DFT results

crystal & space group & case & method & remark & result & experiment \\
\hline
ordered SnSe$_{0.75}$S$_{1.25}$ & Cm & (001) plane strained biaxially by +2.25% & PET-MAD-S 1.6+D3(BJ) (machine-learned potential) & - & total energy per atom referenced to zero strain 10.88 meV/atom; average of the two in-plane principal stresses (tension taken as positive) 3.111 GPa & - \\
YInSi$_{2}$O$_{7}$ & C2 & -3% strain along the [001] axis, no transverse cell relaxation & DFT-PBE & - & orientationally averaged effective hole mass (harmonic average) 2.250 m_e; total energy per atom referenced to zero strain 7.562 meV/atom; σ$_{uniaxial}$ (tensile > 0) -5.939 GPa & - \\
fluorite-type tin(IV) oxide & - & - & DFT-r2SCAN & - & bulk modulus 228 GPa & SnO2 (cassiterite (rutile structure), P42/mnm): bulk modulus = 212.3 GPa (298 K, adiabatic) \\
CoCu & R-3m & +1.5% uniaxial strain along [11-20] & DFT-PBE & - & lattice parameter c 12.69 angstrom; crystallographic density D$_{x}$ 8.839 g/cc; average distance from each atom to its closest neighbor 2.493 angstrom; min. Co–1NN distance 2.493 angstrom; maximum first-shell Co–neighbour separation r$_{max}$ 2.566 angstrom; average Poisson strain -0.457 % & - \\
LaNiIn$_{2}$ & Cmmm & under +1.5% shear between [001] and [100] & DFT-PBEsol & - & electronic density of states near the Fermi level (within about 0.2 eV) 0.709 states/eV per atom; total energy per atom referenced to zero strain 0.480 meV/atom; τ$_{shear}$ 0.441 GPa & - \\
Al$_{3}$Nb$_{3}$N$_{8}$ & P$\bar{6}$ & - & DFT (LDA) & - & theoretical energy gap 0.51 eV & - \\
cubic caesium lead chloride & - & (111) plane strained biaxially by +1.6% & GW (G₀W₀@PBE) & - & theoretical minimum vertical band gap 3.147 eV & - \\
YZr$_{2}$Ni$_{3}$Al$_{3}$ & Imm2 & - & PET-OMat-S (machine-learned potential) & - & Voigt–Reuss–Hill shear modulus 47.95 GPa; Young's modulus (Voigt–Reuss–Hill average) 126.4 GPa; frequency of the highest optical mode at Γ in the computed cell 333.6 cm-1; relative energy vs. Amm2 ordering 3.254 meV/atom & - \\
WAsO5 & Pnma & - & DFT-PBE & doubtful: it includes the strain energy of another functional's geometry & ΔH$_{f}$ -1.60 eV/atom & - \\
BiSb3Se4Te2 & - & sheet, +0.8% biaxial strain in its plane & DFT-PBEsol & - & IP 5.68 eV & - \\
Ca$_{3}$P$_{2}$As$_{4}$Cl$_{4}$ & P3m1 & at the lattice parameters of Pb$_{3}$P$_{2}$As$_{4}$Cl$_{4}$ & DFT (LDA) & doubtful & electronic density of states near the Fermi level (within about 0.4 eV) 0.392 states/eV per atom & - \\
FeNiB2 & Amm2 & -0.5% biaxial strain in the (001) plane & DFT-PBEsol & - & maximum first-shell Fe–neighbour separation r$_{max}$ 2.118 angstrom; strain perpendicular to the (001) plane 0.388 % & - \\
NiCuAl$_{6}$ & P$\bar{6}$m2 & - & DFT-PBEsol & doubtful: it includes the strain energy of another functional's geometry & ΔH$_{f}$ -0.09 eV/atom & - \\
SrMg & Pm$\bar{3}$m & at the lattice parameters of SrCd & PBE+D3(BJ) & - & electronic density of states near the Fermi level (within about 0.2 eV) 0.794 states/eV per atom; average v$_{F}$ 4.813 10⁵ m/s & - \\
MoSSe & P6$_{3}$mc & - & PBE+D3(BJ) & - & theoretical energy gap 0.68 eV & MoSSe (P3m1): band gap = 1.96 eV (film, 1 layer, 13 K, scanning tunnelling spectroscopy) \\
TaMnPb$_{2}$Si$_{2}$ & C2/m & - & DFT-PBEsol & - & theoretical energy gap 0.00 eV & - \\
Y$_{2}$GeHfO$_{7}$ & Cm & - & DFT-PBE & - & crystallographic density D$_{x}$ 5.277 g/cc; average distance from each atom to its closest neighbor 1.926 angstrom; unit-cell edge length a 6.925 angstrom; lattice parameter b 9.407 angstrom; lattice parameter c 5.336 angstrom; cell angle beta (conventional cell) 101.6 deg & - \\
LiBeP & P4/nmm & +1% biaxial strain in the (001) plane & DFT-HSE06 & - & theoretical energy gap 1.84 eV & - \\
AlB$_{3}$N$_{4}$ & P$\bar{6}$m2 & - & rev-vdW-DF2 & - & theoretical energy gap 2.37 eV & - \\
TiSnS$_{4}$ & Imma & +1% strain along the [010] axis, no transverse cell relaxation & SevenNet-l3i5 (machine-learned potential) & - & total energy per atom referenced to zero strain 0.459 meV/atom; σ$_{uniaxial}$ (tensile > 0) 0.638 GPa & - \\
cubic zinc telluride & - & - & GW (G₀W₀@PBE) & - & theoretical minimum vertical band gap 1.952 eV & band gap = 2.25 eV (zinc blende) \\
Cs$_{2}$K$_{3}$NaO$_{2}$Te & P$\bar{4}$m2 & - & DFT-PBEsol & doubtful: the gap is so narrow that the bands may be inverted & orientationally averaged effective hole mass (harmonic average) 0.952 m_e & - \\
SrHfSb$_{2}$Te$_{2}$ & P4mm & - & PET-OMat-S (machine-learned potential) & - & bulk modulus 45 GPa & - \\
In2NP & P3m1 & - & PET-OMAD-S (machine-learned potential) & - & V/N 20.2 Å3/atom & - \\